Q: What does DFT (PBEsol) give for a Cd$_2$SeTe(100) slab in P4/nmm (8.3 Å thick)?
A: The calculated electronic band gap is 0.8 eV.

Q: What does HSE06 hybrid DFT give for a PbGeTeO$_6$(11$\bar{2}$0) slab in P312 (5.1 Å thick)?
A: The calculated electronic band gap is 4.6 eV.

Task: estimate the r2SCAN meta-GGA result for the (110) surface of MnFe2PdNi2 in P4mm (5.5 Å film).
Answer: calculated electronic band gap 0.0 eV

Task: estimate the DFT (PBEsol) result for a CoSn$_4$(010) slab in Ccce (23.0 Å thick).
Answer: calculated electronic band gap 0.0 eV

Task: estimate the HSE06 hybrid DFT result for an Au$_2$In(100) slab in Cmc2$_1$ (6.6 Å thick).
Answer: calculated electronic band gap 0.0 eV

Task: estimate the HSE06 hybrid DFT result for Cs2ThI2Br4 in I4/mmm.
Answer: calculated electronic band gap 4.7 eV

Q: What does MGGAC give for CdHgGeSe4 in I-4?
A: The calculated electronic band gap is 1.8 eV.

Q: What does r2SCAN meta-GGA give for V$_2$Cu$_3$Au in Pm?
A: The calculated electronic band gap is 0.0 eV.

Task: estimate the HISS+SOC result for PbAl$_2$ZrO$_6$ in P$\bar{3}$m1.
Answer: calculated electronic band gap 2.3 eV

Q: What does HSE06 hybrid DFT give for a RuZn$_4$(110) slab in I4/m (17.7 Å thick)?
A: The calculated electronic band gap is 0.0 eV.

Q: What does DFT (PBEsol) give for Cs$_2$CdGeSO$_3$ in P1?
A: The calculated electronic band gap is 2.2 eV.

Task: estimate the HSEsol result for a (100) film of RuRh8 (about 8 Å thick ({110} on the underlying cubic axes), with Co for the outermost Rh).
Answer: calculated electronic band gap 0.0 eV

Q: What does PBEsol+DMFT give for a Ta$_4$Pd(001) slab in Fmmm (11.1 Å thick)?
A: The calculated electronic band gap is 0.0 eV.

Q: What does rVV10 give for SnSe$_5$ in C2/m (remark: doubtful: the gap is so narrow that the bands may be crossed or inverted)?
A: The calculated electronic band gap is 0.1 eV.

Task: estimate the MS-PBEl result for Al$_2$SiSe in I$\bar{4}$2d.
Answer: calculated electronic band gap 1.5 eV

Task: estimate the BEEF-vdW result for a MoPt(101) slab in P4/mmm (9.0 Å thick).
Answer: calculated electronic band gap 0.0 eV

Task: estimate the HSE03 result for Ca2PdAl3 in P63/mmc.
Answer: calculated electronic band gap 0.0 eV

Task: estimate the DFT (PBEsol) result for the (111) surface of Ba2MgH6 in Fm-3m (18.4 Å film).
Answer: calculated electronic band gap 2.5 eV

Q: What does DFT (PBEsol) give for a VTe$_4$(100) slab in P4/mcc (6.4 Å thick)?
A: The calculated electronic band gap is 0.0 eV.

Q: What does HSE06 hybrid DFT give for a Rh$_8$Al(110) slab in I4/mmm (22.7 Å thick)?
A: The calculated electronic band gap is 0.0 eV.

Task: estimate the GW (G0W0@PBEsol) result for orthorhombic silver aluminium oxide.
Answer: calculated electronic band gap 2.1 eV
Experimentally, AgAlO2 (Pna21) has a band gap of 2.83 eV.

Task: estimate the r2SCAN meta-GGA result for the (110) surface of IrPtGe4 in I41/amd (4.2 Å film).
Answer: calculated electronic band gap 0.0 eV

Task: estimate the DFT-LDA result for CeH2P2O6 in P-3m1.
Answer: calculated electronic band gap 1.4 eV

Q: What does r2SCAN+D3(BJ) give for the (100) surface of beta-PtO2 in Pnnm (11.2 Å film)?
A: The calculated electronic band gap is 0.0 eV.
In the lab, PtO2 (P-3m1) shows a band gap of 1.8 eV (nanostructure, quoted from Jin et al.).